## CCr4N3Nb4 in Amm2, no. 38, shear strain of +4.5% between the [100] and [010] directions
DFT (PBEsol) results
electronic DOS in a window of about ±0.4 eV centered on the Fermi energy: 0.418 states/eV per atom
strain-induced change in total energy: 20.72 meV/atom
shear stress: 13.28 GPa

## InTe in P63/mmc, +1.6% uniaxial strain along [11-20]
DFT-LDA results
frequency of the lowest Γ-point optical mode (negative values denote imaginary frequencies): 19.35 cm-1

## AsNi2SbZn2 in P4mm, no. 99
PET-OMat-S (machine-learned potential) results
volume per atom: 15 Å3/atom

## BiLi2O6Sb in P4/m, no. 83, at 12 GPa
DFT (PBE) results
calculated smallest direct gap: 0.895 eV

## GeSi3 in R3m, -2.4% biaxial strain in the (0001) plane
DFT (PBEsol) results
remark: without LO-TO splitting
highest optical phonon frequency at Γ: 514 cm-1
expt.: Si0.75Ge0.25 (diamond-type random alloy, Fd-3m): highest zone-centre phonon 502 cm⁻¹ (film, 300 K, Raman scattering)

## titanium mononitride in Fm-3m, no. 225, in the HfN lattice
optB88-vdW results
c44: 131.1 GPa
Poisson's ratio (Hill): 0.143
longitudinal sound velocity vl (polycrystalline): 7.419 km/s
transverse sound velocity vt of the polycrystalline aggregate: 4.788 km/s
Debye temperature from elastic wave velocities: 688.4 K
expt.: unstrained TiN (B1, Fm-3m): Debye temperature 636 K (calorimetric, computed per mole of metal atoms only, low-temperature specific heat); unstrained TiN (Fm-3m): Poisson's ratio 0.22, longitudinal speed of sound 9.4 km/s (Brillouin scattering), transverse speed of sound 5.72 km/s (Brillouin scattering); unstrained TiN (cubic, Fm-3m): C44 163 GPa

## MoSSeTe2V in P3m1, no. 156, at 0.5 GPa
DFT-LDA results
electronic DOS in a window of about ±0.4 eV centered on the Fermi energy: 0.383 states/eV per atom
spin polarisation in the vicinity of the Fermi level: -19.47 %
maximum local spin moment: 0.700 μB

## AsGa2P in P3m1, no. 156
DFT-LDA results
electron band mass: 0.15 m_e

## AlInNSb in Cm, no. 8
PET-MAD-S 1.6 (machine-learned potential) results
remark: doubtful: it includes the strain energy of another functional's geometry
formation energy per atom: -0.2 eV per atom

## CNTaZr in P4/mmm, no. 123, +0.8% uniaxial deformation along [001]
DFT (r2SCAN) results
electronic DOS in a window of about ±0.2 eV centered on the Fermi energy: 0.326 states/eV per atom
mean Fermi velocity ⟨vF⟩: 8.838 10⁵ m/s
strain-induced change in total energy: 1.080 meV/atom
stress along the uniaxial loading direction (positive for tension): 4.282 GPa

## TiO2-II in Pbcn
r2SCANh results
calculated band gap: 3.9 eV
expt.: TiO2 (Pbcn): band gap 3.18 eV (powder, nanostructure, valence-loss EELS and UV-VIS diffuse reflectance)

## ReSSe, two-dimensional structure
PW91 results
remark: doubtful
E_vac − EF: 4.4 eV